Simulation summary

At the DFT-r2SCAN level, As$_2$Be$_2$Ca in P-3m1 shows an a of 3.879 Å, a lattice parameter c of 6.798 Å, a calculated density of 3.898 g/cc and an average distance from each atom to its closest neighbor of 2.452 Å. When it is measured, a = 3.876 Å (Guinier powder X-ray diffraction).

According to DFT-PBE, Ba$_2$CuS$_3$ in P-6 has an a of 7.250 Å, a lattice parameter c of 4.687 Å, a calculated density of 3.380 g/cc, an average distance from each atom to its closest neighbor of 2.505 Å, a shortest Ba–X distance (X in the first shell) of 2.984 Å and a longest Ba–neighbour distance in the first coordination sphere of 3.190 Å.

At the DFT-PBEsol level, Co$_3$Pb$_2$ in R-3m shows an a of 5.377 Å, a lattice parameter c of 19.32 Å, a calculated density of 12.18 g/cc and an average distance from each atom to its closest neighbor of 2.540 Å.

At the DFT-PBEsol level, CO$_4$Sn in C2/m shows an a of 9.864 Å, a unit-cell edge length b of 5.305 Å, a lattice parameter c of 6.804 Å, a calculated density of 4.075 g/cc, an average distance from each atom to its closest neighbor of 1.516 Å and a β (conventional cell) of 116.9 degrees.

According to DFT-PBE, rhombohedral LaFeO3 in R-3c (-3% biaxial strain in the (0001) plane) has an a of 5.454 Å, a lattice parameter c of 13.82 Å, a calculated density of 6.795 g/cc, an average distance from each atom to its closest neighbor of 2.060 Å, a shortest La–X distance (X in the first shell) of 2.363 Å and a longest La–neighbour distance in the first coordination sphere of 2.363 Å. Measurements on unstrained LaFeO3 (orthorhombic, Pnma) find a density of 6.63 g/cm³.

According to DFT-PBE, Ge$_2$Mn$_3$NiPd$_4$ in R-3m has an a of 4.333 Å and a lattice parameter c of 53.76 Å.

At the r²SCAN+D3(BJ) level, HfS$_6$Sn$_2$ in P-3m1 shows an a of 3.645 Å, a lattice parameter c of 17.75 Å, a calculated density of 4.944 g/cc, an average distance from each atom to its closest neighbor of 2.557 Å, a shortest Hf–X distance (X in the first shell) of 2.540 Å and a longest Hf–neighbour distance in the first coordination sphere of 2.540 Å.

According to rev-vdW-DF2, indium(I) bromide (InBr) in Cmcm (-2% uniaxial strain parallel to [100]) has an a of 4.419 Å, a unit-cell edge length b of 12.36 Å, a lattice parameter c of 4.690 Å, a calculated density of 5.047 g/cc, an average distance from each atom to its closest neighbor of 3.040 Å and a shortest In–X distance (X in the first shell) of 3.040 Å. In the lab, InBr (Cmcm) shows a = 4.46, b = 12.39, c = 4.73 Å (diffraction, on the paper's own axes). In the lab, unstrained InBr (orthorhombic, Cmcm) shows a density of 4.96 g/cm³ (298 K).

According to DFT-PBE, Li4NiZnSi2 in P-3m1 has an a of 4.074 Å and a lattice parameter c of 16.42 Å.

According to DFT-PBE, Mg4SnSiO8 in F-43m has an a of 8.433 Å, a calculated density of 4.120 g/cc, an average distance from each atom to its closest neighbor of 1.887 Å, a shortest Sn–X distance (X in the first shell) of 1.959 Å and a longest Sn–neighbour distance in the first coordination sphere of 1.959 Å.

According to DFT-PBE, In3AlSb3As in Pm (+2.4% uniaxial strain along [010]) has an a of 7.426 Å, a unit-cell edge length b of 4.616 Å, a lattice parameter c of 7.757 Å, a calculated density of 5.069 g/cc, an average distance from each atom to its closest neighbor of 2.728 Å and a shortest As–X distance (X in the first shell) of 2.646 Å.

According to PBE+D3(BJ), ordered W$_{0.5}$Mo$_{0.5}$Se$_2$ in P-6m2 (+1.6% isotropic strain within the (0001) plane) has an a of 3.332 Å, a lattice parameter c of 12.68 Å, a calculated density of 8.114 g/cc, an average distance from each atom to its closest neighbor of 2.542 Å, a shortest W–X distance (X in the first shell) of 2.546 Å and a longest W–neighbour distance in the first coordination sphere of 2.546 Å.

At the DFT-PBE level, rocksalt cadmium selenide (+2.4% uniaxial strain parallel to [111]) shows an a of 5.761 Å, a calculated density of 6.653 g/cc, an average distance from each atom to its closest neighbor of 2.880 Å, a shortest Se–X distance (X in the first shell) of 2.880 Å, a longest Se–neighbour distance in the first coordination sphere of 2.880 Å and an average lateral strain of -0.748 %. When unstrained CdSe (P63mc) is measured, the density is 5.74 g/cm³ (300 K).

At the DFT-PBEsol level, C$_3$Cr$_2$Nb$_2$ in I4/mmm shows an a of 4.190 Å, a lattice parameter c of 8.575 Å, a calculated density of 7.188 g/cc and an average distance from each atom to its closest neighbor of 2.045 Å.

At the DFT-PBEsol level, BVO (BiVO$_4$) in P4/nbm shows an a of 5.586 Å, a lattice parameter c of 4.796 Å, a calculated density of 7.189 g/cc, an average distance from each atom to its closest neighbor of 1.851 Å, a shortest Bi–X distance (X in the first shell) of 2.444 Å and a longest Bi–neighbour distance in the first coordination sphere of 2.444 Å. Measurements on BiVO4 (pucherite, Pbcn) find a density of 6.57 g/cm³ (calculated from X-ray cell).

At the DFT-r2SCAN level, COSc$_2$ in R-3m (+0.8% isotropic strain within the (0001) plane) shows an a of 3.269 Å, a lattice parameter c of 15.83 Å, a calculated density of 4.011 g/cc, an average distance from each atom to its closest neighbor of 2.286 Å, a shortest O–X distance (X in the first shell) of 2.336 Å and a longest O–neighbour distance in the first coordination sphere of 2.336 Å.